Calculated properties

Ga2Bi2S5 (space group #164), on the lattice of Ga2Bi2Se5 by optB88-vdW => computed E_gap 0.00 eV
MnCo3Ni2 (space group Amm2) by DFT (r2SCAN) => electronic DOS in a window of about ±0.2 eV centered on the Fermi energy 0.699 states/eV per atom, spin polarization ratio near the Fermi energy -59.94 %, highest spin moment of any atom 3.486 μB
PtPd5As (space group P4/mmm), +0.75% biaxial strain in the (001) plane by DFT (r2SCAN) => mean atomic volume 15.8 A^3/atom
C8H8Br4 (space group #14), at 1.5 GPa by rVV10 (remark: doubtful) => conduction-band effective mass 2.07 m_e
AsH4Br (space group #129), on the lattice of PH4Br by DD-RSH-CAM => computed smallest direct gap 6.025 eV
C5H5FIN (space group #11) by HSE06+D3 => mean atomic volume 13.9 A^3/atom
Hf4SnS10 (space group C2/m) by PET-OMAD-S+D3(BJ) (machine-learned potential) => mean atomic volume 20.5 A^3/atom
Ba2TeSe2 (space group #139) by DFT (r2SCAN) => mean atomic volume 34.9 A^3/atom
WMoAs2Br2 (space group #156), +2% biaxial strain in the (0001) plane by r2SCAN+rVV10 => conduction-band effective mass 0.59 m_e
Ir2Pt2Ni3Al7 (space group #123) by DFT (PBEsol) => C33 234.4 GPa, C44 112.3 GPa, ν_H 0.325, v_L (polycrystal) 5.433 km/s, transverse acoustic velocity v_T in polycrystalline form 2.764 km/s, θ_D^el 392.6 K
NiAs-type TiTe (space group #194) by hybrid DFT (HSE06) => mean atomic volume 20.6 A^3/atom; vs expt.: volume = 20.34 Å³/atom (diffraction)
Cd3STe2 (space group #44), -3% biaxial strain in the (001) plane by DFT (LDA) => mean atomic volume 29.3 A^3/atom